Calculated properties

| formula | symmetry | system | functional | remark | result | lab value |
|---|---|---|---|---|---|---|
| B2 TiRu | Pm-3m, cubic | - | GGA-PBEsol | - | electron-phonon coupling parameter 0.140; 300 K electron mean free path 34.05 nm | - |
| fluorite-type PtIn<sub>2</sub> | - | - | r²SCAN | - | electron-phonon coupling parameter 0.330; 300 K electron mean free path 17.68 nm | - |
| AlCu | Pmmn, orthorhombic | - | GGA-PBEsol | - | electron-phonon coupling parameter 0.237; 300 K electron mean free path 19.95 nm | - |
| C15 ZrZn<sub>2</sub> | - | uniaxially strained by -3% along [001], zero transverse strain | GGA-PBEsol | doubtful: the k-mesh, or the interpolation on it, may be too coarse | electron-phonon coupling parameter 0.735 | - |
| fcc Cu | - | - | r²SCAN | - | electron-phonon coupling parameter 0.125; 300 K electron mean free path 40.01 nm | electron–phonon coupling constant 0.13 (average over Fermi surface) |
| Nb<sub>3</sub>Ir | Pm-3n, cubic | using the Nb<sub>3</sub>Au cell parameters | GGA-PBEsol | - | electron-phonon coupling parameter 0.612; 300 K electron mean free path 4.079 nm | - |
| α-Ga | - | - | GGA-PBEsol | - | electron-phonon coupling parameter 0.425; 300 K electron mean free path 13.10 nm | electron–phonon coupling constant 0.4 |
| B2 ScAg | Pm-3m, cubic | at 2.5 GPa | r²SCAN | - | electron-phonon coupling parameter 0.369; 300 K electron mean free path 5.550 nm | - |
| beta′-MgAg | - | - | r²SCAN | - | electron-phonon coupling parameter 0.235; 300 K electron mean free path 25.90 nm | - |
| omega-Ti | - | uniaxial [1-100] strain of +1% | GGA-PBEsol | - | electron-phonon coupling parameter 0.463; 300 K electron mean free path 3.188 nm | unstrained Ti (P63/mmc): electron–phonon coupling constant 0.38 (empirical, from tunnelling, Tc and specific heat) |
| B2 ScAl | Pm-3m | - | r²SCAN | - | electron-phonon coupling parameter 0.181; 300 K electron mean free path 13.57 nm | - |
| Nb | Im-3m | at 15 GPa | GGA-PBEsol | doubtful | electron-phonon coupling parameter 1.462; 300 K electron mean free path 3.099 nm | Nb (Im-3m) at ambient pressure: electron–phonon coupling constant 1.22 (inversion of superconducting tunnelling spectra) |
| CaF2-type PtGa<sub>2</sub> | - | -3% (110) biaxial strain | GGA-PBEsol | - | electron-phonon coupling parameter 0.735; 300 K electron mean free path 7.063 nm | - |
| Al | Fm-3m | -0.5% uniaxial strain along [110] | GGA-PBEsol | - | electron-phonon coupling parameter 0.404; 300 K electron mean free path 23.27 nm | unstrained Al (Fm-3m): electron–phonon coupling constant 0.39 (crystalline state) |
| CaF2-type NiSi<sub>2</sub> | - | - | r²SCAN | - | electron-phonon coupling parameter 0.270; 300 K electron mean free path 14.18 nm | - |
| fcc Pd | - | - | GGA-PBEsol | - | electron-phonon coupling parameter 0.344; 300 K electron mean free path 7.558 nm | - |
| body-centered cubic Ta | - | - | r²SCAN | - | electron-phonon coupling parameter 1.018; 300 K electron mean free path 3.362 nm | electron–phonon coupling constant 0.65 (by McMillan's formula, from Tc and Debye temperature, mu* = 0.13) |
| InTe | Fm-3m | at 8 GPa | GGA-PBEsol | - | electron-phonon coupling parameter 0.431; 300 K electron mean free path 11.53 nm | InTe (cubic rocksalt, Fm-3m) at ambient pressure: electron–phonon coupling constant 0.63 (by McMillan's formula, specific heat with McMillan formula) |
| Ta2Si | I4/mcm | +3% biaxial strain in the (110) plane | r²SCAN | - | electron-phonon coupling parameter 0.536; 300 K electron mean free path 3.954 nm | - |
| hcp Cd | P63/mmc | -0.75% biaxial strain in the (10-10) plane | GGA-PBEsol | - | electron-phonon coupling parameter 0.423; 300 K electron mean free path 16.99 nm | unstrained Cd (P63/mmc): electron–phonon coupling constant 0.38 (by McMillan's formula, inverted McMillan formula from Tc and the Debye temperature) |
| α-Zr | - | +1% (0001) biaxial strain | GGA-PBEsol | doubtful: the k-mesh, or the interpolation on it, may be too coarse | electron-phonon coupling parameter 0.678 | Zr (hcp, P63/mmc): electron–phonon coupling constant 0.41 (by McMillan's formula, Coulomb pseudopotential taken as 0.13) |
| A15 Mo3Al | Pm-3n | - | GGA-PBEsol | - | electron-phonon coupling parameter 0.295; 300 K electron mean free path 7.962 nm | - |
| yuanjiangite (AuSn) | - | +3% biaxial strain in (11-20), no Poisson relaxation | GGA-PBEsol | - | electron-phonon coupling parameter 0.541; 300 K electron mean free path 9.367 nm | - |
| HfC | Fm-3m, cubic | using the TaC cell parameters | r²SCAN | - | electron-phonon coupling parameter 0.146; 300 K electron mean free path 37.49 nm | - |